Simulation summary

- fluorite-type Al2Au, at p = 10 GPa: PBEsol phonon-limited resistivity at 300 K 5.2 μΩ cm; vs experiment: Al2Au (Fm-3m) at ambient pressure: resistivity 8 μΩ cm (295 K, quoted from Jan et al.)
- CoTa2 (I4/mcm): PET-OMAD-S (machine-learned potential) elastic constant C44 81.09 GPa, Poisson's ratio (Hill average) 0.348, longitudinal speed of sound in a polycrystal 4.409 km/s, transverse speed of sound in a polycrystal 2.130 km/s, elastic Debye temperature 288.6 K
- Al2InP2Sb (I-4m2): rSCAN mean electron mass 0.38 m_e
- shandite Ni3S2Sn2: PBEsol energy of formation -0.46 eV/atom
- cubic BiK3: PBEsol (remark: without LO-TO splitting) top optical phonon 112 cm-1
- As3In4Sb (P-43m): PBE+D3(BJ) energy of mixing from InAs and InSb in the F-43m structure 16.84 meV/atom
- Tl3VSe4 (I-43m): PET-MAD-S 1.6 (machine-learned potential) energy of formation -0.67 eV/atom
- antifluorite Mg2Sn (Fm-3m), +1.5% biaxial strain in the (001) plane: optB88-vdW lowest optical phonon at the zone centre (negative if imaginary) 183.5 cm⁻¹
- Ge: PBE (remark: doubtful) density of states within about 0.2 eV of the Fermi level 0.026 states/eV per atom
- B1 CTi, under biaxial strain of -0.8% in the (001) plane: PET-OMat-S (machine-learned potential) energy relative to the unstrained cell 2.327 meV/atom, mean in-plane stress, positive in tension -4.599 GPa
- AlGaP2 (P-4m2): PBEsol elastic constant C13 63.09 GPa, elastic constant C33 131.1 GPa, elastic constant C44 62.86 GPa, Poisson's ratio (Hill average) 0.259, Vickers hardness (empirical estimate) 7.426 GPa, longitudinal speed of sound in a polycrystal 6.829 km/s
- Ca3NSb (Pm-3m), +1.6% uniaxial strain along [001], other dimensions held: TASK mean electron mass 0.27 m_e
- Ir2RhAg (P3m1): PBEsol bulk modulus 264 GPa
- cubic BaF2 (Fm-3m), -1.2% uniaxial strain along [001]: GLLB-SC computed band gap 12.64 eV; vs experiment: unstrained BaF2 (Fm-3m): band gap 10.5 eV
- zinc-blende ZnS (F-43m), +2% uniaxial strain along [110], other dimensions held: MACE-MPA-0 (machine-learned potential) energy relative to the unstrained cell 3.008 meV/atom, uniaxial stress, positive in tension 2.344 GPa
- Hf3N4Zr (Pm-3m): r2SCAN density of states within about 0.2 eV of the Fermi level 0.306 states/eV per atom
- cubic AlP: PET-OMAD-S (machine-learned potential) Poisson's ratio (Hill average) 0.279, longitudinal speed of sound in a polycrystal 7.717 km/s, transverse speed of sound in a polycrystal 4.270 km/s, elastic Debye temperature 517.8 K; vs experiment: Debye temperature 687 K (300 K)
- RuIrAgTi (P3m1): LDA energy of formation 0.06 eV/atom
- WC-type CMo: r2SCAN resistivity times mean free path, ρλ (in the basal plane) 16.00 10⁻¹⁶ Ω m², resistivity times mean free path, ρλ (along c) 20.21 10⁻¹⁶ Ω m²
- BiCl6Cs2Rb (Fm-3m): PBE0@PBE computed smallest direct gap 5.656 eV
- Pd (Fm-3m), +1.12% shear strain between [110] and [001]: r2SCAN density of states within about 0.2 eV of the Fermi level 2.040 states/eV per atom, mean Fermi velocity 2.926 10⁵ m/s, Drude plasma energy (mean over directions) 7.305 eV, resistivity times mean free path, ρλ (mean over directions) 4.438 10⁻¹⁶ Ω m², energy relative to the unstrained cell 0.336 meV/atom, shear stress 0.692 GPa; vs experiment: unstrained Pd (Fm-3m): plasma energy 5.5 eV
- rock-salt BrNa: HSE06@PBE computed band gap 5.31 eV; vs experiment: band gap 7.1 eV
- NiCuSn (P3m1): PBEsol volume 15.3 Å³/atom
- TiWRuC (P-6m2): r2SCAN energy of formation -0.40 eV/atom